Calculated properties

CdTa2O6 (C2/m) by SevenNet-l3i5 (machine-learned potential) -> volume 13.8 Å³ per atom
rhombohedral Ir2CuAl4 (No. 166) by HISS -> volume 14.4 Å³ per atom
monoclinic SnGeSSe (No. 8) by GGA-PBEsol (remark: doubtful: it relaxed to a cell whose proportions differ from the given one's by over 8%) -> volume 22.7 Å³ per atom
hexagonal YNiZn4 (No. 187) by GGA-PBEsol -> volume 15.4 Å³ per atom
rhombohedral FrCoF6 (No. 148) by GGA-PBEsol (remark: doubtful: two programs disagree under PBEsol) -> volume 17.1 Å³ per atom
trigonal NaRhS2 (No. 164) by PET-OMAD-S (machine-learned potential) -> volume 17.6 Å³ per atom
LiZrSe2 (P-3m1) by r²SCAN -> volume 20.2 Å³ per atom
orthorhombic CaYAgSe3 (No. 63) by HSE -> volume 24.6 Å³ per atom
hexagonal boron(III) chloride (BCl3) (No. 176), at a pressure of 3 GPa by HSE06+D3 -> volume 21.7 Å³ per atom; vs experiment: BCl3 (P63/m) at ambient pressure: volume = 26.21 Å³/atom (diffraction)
Pt2In2B (Immm) by PET-MAD-S 1.6 (machine-learned potential) -> volume 16.5 Å³ per atom
CuAgZnSiSTe3 (P1) by r²SCAN -> volume 25.7 Å³ per atom
rhombohedral AlCoF6 (No. 148) by r²SCAN -> volume 11.3 Å³ per atom
monoclinic AgIn (No. 12) by r²SCAN -> volume 20.9 Å³ per atom
TiGe3C4 (P3m1) by GGA-PBEsol -> volume 12.2 Å³ per atom
hcp indium metal (No. 194) by r²SCAN -> volume 26.4 Å³ per atom; vs experiment: In (I4/mmm): volume = 26.02 Å³/atom (diffraction)
trigonal CoAu2In2 (No. 156) by HSE (remark: doubtful) -> volume 19.9 Å³ per atom
rhombohedral zinc thioindate (No. 160), +1.5% (0001) biaxial strain by r²SCAN+D3(BJ)-ATM -> volume 23.1 Å³ per atom; vs experiment: unstrained ZnIn2S4 (R3m): volume = 22.65 Å³/atom (diffraction)
monoclinic rhenium selenide sulfide (ReSeS) (No. 10) by r²SCAN+rVV10 -> volume 19.5 Å³ per atom
orthorhombic CuIrNi2Al4 (No. 25) by MS2 -> volume 12.4 Å³ per atom
BaTi2O5 (Pmmn) by r²SCAN -> volume 15.1 Å³ per atom; vs experiment: BaTi2O5 (C2): volume = 12.70 Å³/atom (293 K, diffraction)
vacancy-ordered double perovskite rubidium chloroplatinate (No. 225) by CHGNet 0.3.0 (machine-learned potential) -> volume 29.2 Å³ per atom; vs experiment: volume = 26.82 Å³/atom (diffraction)
tetragonal Sr2Cr3As2O2 (No. 119) by r²SCAN -> volume 17.0 Å³ per atom
rhombohedral Sr3In4O9 (No. 146) by GGA-PBEsol -> volume 14.7 Å³ per atom
RuPd2PtGe2 (P-4m2) by GGA-PBEsol -> volume 15.4 Å³ per atom
trigonal Mg2Pd3Sb (No. 164), +1.2% (0001) biaxial strain by PET-MAD-S 1.6 (machine-learned potential) -> volume 16.9 Å³ per atom
CdSnGe2As4 (I-4) by AM05 -> volume 26.8 Å³ per atom
ZrGeO4 (Cmmm), -0.75% biaxial strain in the (010) plane by mBEEF -> volume 10.9 Å³ per atom; vs experiment: unstrained ZrGeO4 (I41/a): volume = 10.41 Å³/atom (diffraction)
cubic calcium difluoride (CaF2) (No. 225), uniaxial strain ∥ [110]: -1.5% by r²SCAN -> volume 13.3 Å³ per atom; vs experiment: unstrained CaF2 (Fm-3m): volume = 13.58 Å³/atom (diffraction)
cubic Bi2Pd (No. 225) by GGA-PBEsol -> volume 25.6 Å³ per atom; vs experiment: Bi2Pd (I4/mmm): volume = 24.46 Å³/atom (diffraction)
rhombohedral BAl6P6As (No. 160) by DFT-LDA -> volume 19.1 Å³ per atom
orthorhombic Sc3AlSi2 (No. 71) by r²SCAN+rVV10 -> volume 18.6 Å³ per atom
cubic ScPtZn2 (No. 225) by PET-OMAD-S (machine-learned potential) -> volume 15.0 Å³ per atom